Simulation summary

| Compound | Symmetry | Method | Result | measured |
|---|---|---|---|---|
| AgCoF5 | C2/c | r2SCAN | calculated least direct gap 0.74 eV | - |
| TlBi2O4Br | Amm2 | r2SCANh | calculated band gap 2.6 eV | - |
| V2OF5 | Ima2 | r2SCAN+U | calculated least direct gap 1.53 eV | - |
| HoTl3 | Pm-3m | PBE | volume 27 Å³/atom | volume = 25.40 Å³/atom (diffraction) |